DFT results

Calculations on Hf in Im-3m with DFT (PBE) yield an average volume per atom of 22.3 Å^3/atom. As measured, Hf (P63/mmc) has a volume of 22.38 Å³/atom (diffraction).

Calculations on LiBaAl4O6N in P63mc with r2SCAN meta-GGA yield a calculated density of 3.87 g/cc, an E_hull (compound itself excluded from the hull) of 44 meV per atom and an E_coh of 5.97 eV atom⁻¹.

With r2SCAN meta-GGA, we obtain for Hf2PON(01-12) in P3m1 a specific surface energy of 1.34 J m⁻².

Calculations on thortveitite-type calcium pyroarsenate with r2SCAN meta-GGA yield an average volume per atom of 14.4 Å^3/atom.